{"compound": "MgCu2SnTe4", "space_group": "P-42m", "method": "DFT-r2SCAN", "electronic DOS in a window of about ±0.2 eV centered on the Fermi energy [states/eV per atom]": 0.122}
{"compound": "Al2SeSCl2", "space_group": "P-1", "method": "DFT (LDA)", "directionally averaged hole effective mass (harmonic mean) [mₑ]": 1.020, "shear modulus (VRH average) [GPa]": 11.29, "Young's modulus (Voigt–Reuss–Hill average) [GPa]": 28.75, "Γ-point frequency of the computational cell's topmost phonon branch [cm⁻¹]": 553.9, "polycrystalline Poisson's ratio ν (Hill average)": 0.273}
{"compound": "rhombohedral molybdenum diboride", "method": "PET-MAD-S 1.6 (machine-learned potential)", "lowest optical-branch frequency at the BZ center (negative for an imaginary mode) [cm⁻¹]": 182.4}
{"compound": "Nb2Ni3Co", "space_group": "R-3m", "method": "MACE-MPA-0 (machine-learned potential)", "shear modulus (VRH average) [GPa]": 86.92, "Young's modulus (Voigt–Reuss–Hill average) [GPa]": 230.4, "elastic tensor component C11 [GPa]": 325.7, "elastic tensor component C12 [GPa]": 160.1, "elastic tensor component C13 [GPa]": 156.7, "elastic tensor component C33 [GPa]": 384.3}
{"compound": "Co2AlGe2", "space_group": "P-3m1", "method": "DFT-HSE06", "elastic tensor component C33 [GPa]": 405.0, "elastic tensor component C44 [GPa]": 57.06, "polycrystalline Poisson's ratio ν (Hill average)": 0.297, "polycrystalline longitudinal elastic wave velocity vl [km/s]": 5.851, "aggregate shear-wave velocity VS [km/s]": 3.142, "Debye temperature (elastic) [K]": 444.1}
{"compound": "TaVPt6", "space_group": "Cmmm", "system": "+2.4% biaxial (001) strain at constant perpendicular cell length", "method": "DFT-r2SCAN", "electronic DOS in a window of about ±0.2 eV centered on the Fermi energy [states/eV per atom]": 0.594, "spin polarisation near the Fermi level [%]": 31.03, "maximum local spin moment [μB]": 1.661, "energy relative to the unstrained structure [meV/atom]": 32.07, "average in-plane normal stress (+ tensile, − compressive) [GPa]": 13.13}
{"compound": "HfVB2", "space_group": "Amm2", "method": "DFT-r2SCAN", "enthalpy of formation [eV per atom]": -0.77}
{"compound": "Sc2In2S", "space_group": "R-3m", "method": "AM05", "enthalpy of formation [eV per atom]": -0.91}
{"compound": "SrCaMgPAs", "space_group": "Cmc21", "system": "at 0.5 GPa", "method": "DFT-HSE06", "calculated band gap [eV]": 1.82}
{"compound": "BaBiO2I", "space_group": "I4mm", "method": "DFT (LDA)", "average high-frequency dielectric constant": 5.741, "static refractive index n(0) averaged over directions": 2.396, "double refraction (ne − no)": -0.279}
{"compound": "Ag2CdSiS4", "space_group": "Pmn21", "system": "+1.2% shear strain between [010] and [100]", "measured": "unstrained Ag2CdSiS4 (Pmn21): band gap = 2.56 eV (powder, diffuse reflectance)", "method": "DFT-HSE06", "calculated band gap [eV]": 2.21}
{"compound": "WPt2", "space_group": "Immm", "system": "(001) biaxial strain, ε = +2%", "method": "DFT-PBEsol", "lowest optical-branch frequency at the BZ center (negative for an imaginary mode) [cm⁻¹]": 101.4}
{"compound": "Ag2PbGeS2Se2", "space_group": "C2", "method": "DFT-HSE06", "electron band mass [mₑ]": 0.61}
{"compound": "CuLuS2", "space_group": "R-3m", "method": "DFT-PBEsol", "calculated band gap [eV]": 1.11}
{"compound": "In5As3Sb2", "space_group": "Imm2", "method": "DFT-r2SCAN", "remark": "without LO-TO splitting", "ω_max(Γ) [cm⁻¹]": 218}
{"compound": "TiMnGa", "space_group": "I4mm", "method": "DFT-r2SCAN", "remark": "without LO-TO splitting", "ω_max(Γ) [cm⁻¹]": 329}
{"compound": "In3Al4P7", "space_group": "R3m", "system": "+2.4% uniaxial strain along [1-100]", "method": "DFT-PBEsol", "remark": "without LO-TO splitting", "ω_max(Γ) [cm⁻¹]": 457}
{"compound": "GeSi4C4Sn", "space_group": "I-4", "method": "DFT-PBEsol", "remark": "without LO-TO splitting", "ω_max(Γ) [cm⁻¹]": 760}
{"compound": "RhAuSn2", "space_group": "P-3m1", "system": "at the lattice parameters of NiAuSn2", "method": "DFT-r2SCAN", "mean distance to the closest neighbouring atom [Å]": 2.658, "average distance from the Rh site to its 8 nearest neighbors [Å]": 2.659}
{"compound": "Si3GeC4", "space_group": "P-43m", "method": "DFT-PBEsol", "polycrystalline longitudinal elastic wave velocity vl [km/s]": 10.62, "aggregate shear-wave velocity VS [km/s]": 6.666, "Debye temperature (elastic) [K]": 991.2}
{"compound": "V2PtS2Se4", "space_group": "P3m1", "method": "HISS", "maximum local spin moment [μB]": 1.877}
{"compound": "YZrO2", "space_group": "P4/mmm", "method": "DFT-r2SCAN", "theoretical density [g/cm3]": 6.855, "mean distance to the closest neighbouring atom [Å]": 2.340, "unit cell dimension a [Å]": 3.309, "unit cell dimension c [Å]": 4.692, "average distance from the O site to its 6 nearest neighbors [Å]": 2.342}
{"compound": "Ga2Si", "space_group": "C2/m", "system": "at the lattice parameters of Ga2Al", "method": "DFT-PBEsol", "average distance from the Si site to its 12 nearest neighbors [Å]": 2.828}
{"compound": "CdHfN2", "space_group": "R-3m", "method": "DFT (LDA)", "remark": "without LO-TO splitting", "ω_max(Γ) [cm⁻¹]": 614}
{"compound": "Ba2Rh2Zn", "space_group": "R-3m", "system": "(0001) biaxial strain, ε = -0.8%", "method": "PET-OMat-S (machine-learned potential)", "energy relative to the unstrained structure [meV/atom]": 1.207, "average in-plane normal stress (+ tensile, − compressive) [GPa]": -0.733}
{"compound": "Ti2MoAu", "space_group": "P4/mmm", "method": "DFT-r2SCAN", "remark": "without LO-TO splitting", "ω_max(Γ) [cm⁻¹]": 308}
{"compound": "Ga2Al2Sb3As", "space_group": "Pmm2", "method": "DFT-r2SCAN", "theoretical density [g/cm3]": 4.782, "mean distance to the closest neighbouring atom [Å]": 2.597, "unit cell dimension a [Å]": 4.273, "unit-cell parameter b [Å]": 4.276, "unit cell dimension c [Å]": 12.04, "average distance from the Sb site to its 4 nearest neighbors [Å]": 2.645}
{"compound": "AlIn2GaTe2SeS", "space_group": "Cm", "method": "OFR2", "directionally averaged hole effective mass (harmonic mean) [mₑ]": 0.381}
{"compound": "KLiTl2O2", "space_group": "Cm", "method": "DFT-r2SCAN", "enthalpy of formation [eV per atom]": -1.13}
{"compound": "Li6S2Se", "space_group": "I4/mmm", "method": "PBEsol+U", "lowest optical-branch frequency at the BZ center (negative for an imaginary mode) [cm⁻¹]": 118.0}
{"compound": "HfGe5N8", "space_group": "I-4", "method": "DFT-PBEsol", "electron band mass [mₑ]": 0.22}
{"compound": "hydrogen (H)", "space_group": "Pa-3", "measured": "H2 (P63/mmc): highest zone-centre phonon = 4150 cm⁻¹ (coherent Raman spectroscopy of the Q1(0) vibron)", "method": "r2SCAN+D3(BJ)", "remark": "without LO-TO splitting", "ω_max(Γ) [cm⁻¹]": 4404}